{"formula": "Ta3WNi2N", "sg": "I41/amd", "case": "(101) surface, no spin", "xc": "r²SCAN", "surface energy per unit area [J/m²]": 2.89}
{"formula": "LaBiNiGeO6", "sg": "R3", "xc": "r2SCAN+U", "maximum on-site magnetic moment [μB]": 1.70, "μ_0M_s [T]": 0.00, "E(lowest non-FM order) − E(FM) [meV per magnetic atom]": -7}
{"formula": "MgBeF4", "sg": "P3121", "case": "(10-10) surface", "xc": "r2SCAN+rVV10", "surface energy per unit area [J/m²]": 0.55}
{"formula": "SbB3N3F3", "sg": "P2_1", "xc": "r2SCAN+rVV10", "total magnetic moment per atom [μB/atom]": 0.00}
{"formula": "barium hexathiohypodiphosphate (Ba2P2S6)", "sg": "P-3m1", "case": "(0001) surface", "xc": "r2SCAN+rVV10", "E_vac − E_VBM [eV]": 5.54}
{"formula": "Pb2CrO4", "sg": "P4_2/mbc", "xc": "r²SCAN", "heat of formation [eV per atom]": -1.62}
{"formula": "Mg3CH3Br5", "sg": "P31m", "xc": "r2SCAN+rVV10", "theoretical bandgap energy [eV]": 5.09}
{"formula": "Zr3As", "sg": "P42/n", "xc": "r²SCAN", "bulk modulus [GPa]": 124}
{"formula": "Mn2Pd5In", "sg": "Pbam", "xc": "r²SCAN", "modulus of elasticity in shear [GPa]": 57, "elastic modulus (E) [GPa]": 152}
{"formula": "ordered GeSe0.2S0.8", "sg": "C2/m", "xc": "r²SCAN", "heat of formation [eV per atom]": -0.13}
{"formula": "Zr4N2H(001) surface", "sg": "C2/m", "xc": "r²SCAN", "electron work function [eV]": 3.55}
{"formula": "Zn7BeTeSe7", "sg": "P3m1", "xc": "the study of doping limits (r2SCAN, against HSE06's band edges)", "n-type doping limit below the CBM [eV]": 0.43}
{"formula": "MgHfGe3O9", "sg": "R-3", "xc": "r²SCAN", "ε_elec from r2SCAN": 3.85}
{"formula": "HfPtGe", "sg": "P6_3mc", "xc": "r2SCANh", "volume per atom [A^3/atom]": 18.9}
{"formula": "BaAgB3O6", "sg": "C222_1", "xc": "GGA-PBEsol", "total magnetic moment per atom [μB/atom]": 0.00}
{"formula": "Sc3Cu5", "sg": "P4/mmm", "xc": "r²SCAN", "volumetric mass density [g cm⁻³]": 6.11, "E_compound − E_competing phases [meV per atom]": 15, "cohesive energy [eV per atom]": 4.18, "DOS at the Fermi level [per eV per atom]": 0.57}
{"formula": "Pd5ZnI", "sg": "P4/mmm", "xc": "r²SCAN", "volumetric mass density [g cm⁻³]": 9.92, "E_compound − E_competing phases [meV per atom]": 108, "cohesive energy [eV per atom]": 3.48, "DOS at the Fermi level [per eV per atom]": 0.57}
{"formula": "ordered Mg0.5Hg0.25Zn0.25S", "sg": "I-42m", "xc": "r²SCAN", "total magnetic moment per atom [μB/atom]": 0.00}
{"formula": "V5B6", "sg": "Cmmm", "xc": "r²SCAN", "modulus of elasticity in shear [GPa]": 253, "elastic modulus (E) [GPa]": 589}
{"formula": "SrReO4", "sg": "Cmcm", "xc": "HSE", "volume per atom [A^3/atom]": 13.7}
{"formula": "zinc selenide (ZnSe)", "sg": "P3", "xc": "r2SCAN+rVV10", "modulus of elasticity in shear [GPa]": 26, "elastic modulus (E) [GPa]": 68, "measured": "ZnSe (F-43m): shear modulus 29.1 GPa, Young's modulus 71 GPa (298 K, Irtran 4)"}
{"formula": "NaZr3Se6", "sg": "P-31m", "xc": "r²SCAN", "modulus of elasticity in shear [GPa]": 18, "elastic modulus (E) [GPa]": 44}
{"formula": "dinickel germanide (Ni2Ge)", "sg": "P-62m", "xc": "GGA-PBEsol", "bulk modulus [GPa]": 193}
{"formula": "FeSi-type chromium monogermanide", "xc": "GGA-PBEsol", "bulk modulus [GPa]": 172}
{"formula": "LuYSeS", "sg": "R3m", "xc": "GGA-PBEsol", "total magnetic moment per atom [μB/atom]": 0.00}
{"formula": "Mn3CoAs4", "sg": "P-3m1", "xc": "r²SCAN", "total magnetic moment per atom [μB/atom]": 1.47}
{"formula": "MgAs2", "sg": "I4_122", "xc": "r²SCAN", "bulk modulus [GPa]": 43}
{"formula": "AgIn7Ge7O24(SO4)", "sg": "P1", "xc": "r²SCAN", "volume per atom [A^3/atom]": 13.0}
{"formula": "Ni9Rh2O12", "sg": "C2/m", "xc": "r2SCAN+U", "maximum on-site magnetic moment [μB]": 1.66, "μ_0M_s [T]": 0.00, "E(lowest non-FM order) − E(FM) [meV per magnetic atom]": -74}
{"formula": "Al3BO6", "sg": "P21/m", "xc": "r²SCAN", "volumetric mass density [g cm⁻³]": 3.05, "E_compound − E_competing phases [meV per atom]": 46, "cohesive energy [eV per atom]": 6.50}
{"formula": "KTlCS3", "sg": "Cc", "case": "substitutional B on the C site", "xc": "the study of a defect (r2SCAN+rVV10, against HSE06's band edges, with one trapped carrier's self-interaction removed)", "mid-gap defect formation energy in the most favourable chemical-potential limit [eV]": -0.35}
{"formula": "GaSiTe", "sg": "P-3m1", "xc": "r2SCAN+D4", "total magnetic moment per atom [μB/atom]": 0.00}